{"compound": "cesium tin chloride", "space_group": "Pnma, No. 62", "method": "DFT-PBEsol", "ΔHf [eV per atom]": -1.50}
{"compound": "Sn2AsS", "space_group": "R-3m, No. 166", "system": "-3.6% uniaxial strain along [11-20]", "method": "DFT-PBEsol", "frequency of the lowest Γ-point optical mode (negative values denote imaginary frequencies) [cm⁻¹]": 44.62}
{"compound": "Re3SnGe2", "space_group": "P6/mmm", "method": "DFT-PBEsol", "computed bandgap [eV]": 0.00}
{"compound": "LuCuO2", "space_group": "R-3m, No. 166", "system": "+2% biaxial strain in the (10-10) plane", "method": "B3PW91", "computed bandgap [eV]": 3.99}
{"compound": "LiFeI4", "space_group": "I-4, No. 82", "method": "r2SCAN50", "computed bandgap [eV]": 5.24}
{"compound": "Ca2Cd3Se4Te", "space_group": "Cm, No. 8", "system": "+0.75% uniaxial strain along [100]", "method": "optB88-vdW", "E_strain [meV atom⁻¹]": 0.331, "uniaxial stress σ (positive in tension) [GPa]": 0.532}
{"compound": "Na2SrGeCl6", "space_group": "R3, No. 146", "method": "DFT-r2SCAN", "static εr": 13.4}
{"compound": "Na4Be4AsP3", "space_group": "I4mm", "system": "at 6 GPa", "method": "HSEsol", "computed lowest direct bandgap [eV]": 2.195}
{"compound": "Ti2CSi", "space_group": "P63/mmc", "system": "+0.5% biaxial strain in the (0001) plane", "method": "DFT-r2SCAN", "remark": "doubtful", "density of states N(E) averaged over approximately EF ± 0.2 eV [states/eV per atom]": 0.374}
{"compound": "Rh3Sn", "space_group": "Pm-3m, No. 221", "method": "SevenNet-0 (machine-learned potential)", "frequency of the lowest Γ-point optical mode (negative values denote imaginary frequencies) [cm⁻¹]": 88.37}
{"compound": "scheelite-type calcium molybdate", "space_group": "I41/a, No. 88", "system": "+3% biaxial strain in the (110) plane", "method": "MACE-MPA-0 (machine-learned potential)", "E_strain [meV atom⁻¹]": 8.458, "⟨σ∥⟩ (tension positive) [GPa]": 3.107}
{"compound": "SrAg2GeS3Se", "space_group": "P1, No. 1", "method": "DFT-r2SCAN", "hole effective mass mh* harmonically averaged over directions [m_0]": 0.416, "G_Hill [GPa]": 16.88, "Young's modulus (Voigt–Reuss–Hill average) [GPa]": 44.95, "ν (Hill average)": 0.332, "aggregate compressional wave velocity VP [km/s]": 3.704, "shear sound speed (polycrystalline) [km/s]": 1.858}
{"compound": "In2Al2NAs3", "space_group": "P3m1, No. 156", "method": "PET-MAD-S 1.6 (machine-learned potential)", "remark": "without LO-TO splitting", "highest Γ-point phonon frequency [cm⁻¹]": 524}
{"compound": "ScZr2Al", "space_group": "P4/mmm, No. 123", "method": "DFT-PBEsol", "bulk elastic modulus [GPa]": 93}
{"compound": "AgCu", "space_group": "R-3m, No. 166", "method": "DFT-HSE06", "density of states N(E) averaged over approximately EF ± 0.2 eV [states/eV per atom]": 0.243, "⟨vF⟩ [10⁵ m/s]": 14.60, "G_Hill [GPa]": 32.51, "Young's modulus (Voigt–Reuss–Hill average) [GPa]": 88.17, "elastic stiffness c11 [GPa]": 151.1, "elastic stiffness c12 [GPa]": 77.63}
{"compound": "InGa5Bi6", "space_group": "P3m1", "system": "on the lattice of InGa5Sb6", "method": "TASK", "computed bandgap [eV]": 0.00}
{"compound": "Ti7MnGe4", "space_group": "C2/m, No. 12", "system": "+1.6% biaxial strain in the (001) plane", "method": "DFT-HSE06", "volume per atom [A^3/atom]": 15.7}
{"compound": "RuPt3", "space_group": "Pm-3m", "method": "PET-OMAD-S (machine-learned potential)", "volume per atom [A^3/atom]": 14.6}
{"compound": "InAl3As2SbP", "space_group": "Pm, No. 6", "system": "on the lattice of InGa3As2SbP", "method": "DFT-PBEsol", "remark": "without LO-TO splitting", "highest Γ-point phonon frequency [cm⁻¹]": 379}
{"compound": "Hg3NBr3", "space_group": "Pm, No. 6", "system": "on the lattice of Hg3NI3", "method": "DFT-PBEsol", "remark": "without LO-TO splitting", "highest Γ-point phonon frequency [cm⁻¹]": 546}
{"compound": "WTi2TaC4", "space_group": "R3m, No. 160", "method": "DFT-r2SCAN", "ΔHf [eV per atom]": -0.71}
{"compound": "CaScSb", "space_group": "P4/nmm, No. 129", "method": "DFT-HSE06", "elastic stiffness c33 [GPa]": 104.5, "elastic stiffness c44 [GPa]": 32.92, "ν (Hill average)": 0.216, "aggregate compressional wave velocity VP [km/s]": 4.899, "shear sound speed (polycrystalline) [km/s]": 2.949, "elastic Debye temperature θD [K]": 323.1}
{"compound": "Sr2ScSbO6", "space_group": "I4/m, No. 87", "system": "+1.6% biaxial strain in the (110) plane", "method": "LDA (VWN)", "computed lowest direct bandgap [eV]": 3.546}
{"compound": "ZrMo2N", "space_group": "P4/nmm, No. 129", "method": "MS-B86bl", "volume per atom [A^3/atom]": 14.0}
{"compound": "Cu2Br3Cl", "space_group": "Pm, No. 6", "system": "on the lattice of Ag2Br3Cl", "method": "BEEF-vdW", "remark": "doubtful: it relaxed to a cell whose proportions differ from the given one's by over 8%", "computed bandgap [eV]": 0.00}
{"compound": "Ag3TaSSe3", "space_group": "R3m", "system": "-1.5% biaxial strain in the (0001) plane", "method": "rev-vdW-DF2", "volume per atom [A^3/atom]": 29.1}
{"compound": "MgZn7SSe7", "space_group": "P3m1", "method": "DFT-r2SCAN", "conduction-band effective mass [m_0]": 0.15}
{"compound": "Sc4GaN5", "space_group": "R-3m, No. 166", "method": "DFT-PBEsol", "frequency of the lowest Γ-point optical mode (negative values denote imaginary frequencies) [cm⁻¹]": 100.7}
{"compound": "BN", "space_group": "Fmm2", "method": "DFT (LDA)", "remark": "without LO-TO splitting", "highest Γ-point phonon frequency [cm⁻¹]": 1380, "experimental value": "BN (hexagonal, AA' stacking, P63/mmc): highest zone-centre phonon = 1366 cm⁻¹ (Raman spectroscopy)"}
{"compound": "YCuO2", "space_group": "C2/m, No. 12", "method": "DFT-r2SCAN", "calculated density [g/cm3]": 5.001, "mean nearest-neighbour distance [Å]": 1.927, "mean nearest-neighbour (NN) distance of yttrium for a coordination number of 6 [Å]": 2.283}
{"compound": "Ta3NbCr2", "space_group": "P4/mmm, No. 123", "system": "on the lattice of Ta3NbMo2", "method": "DFT-PBEsol", "density of states N(E) averaged over approximately EF ± 0.2 eV [states/eV per atom]": 1.202}
{"compound": "VFe4AlSi2", "space_group": "R-3m", "system": "-2.25% biaxial strain in the (10-10) plane, other dimensions held", "method": "DFT-r2SCAN", "computed bandgap [eV]": 0.62}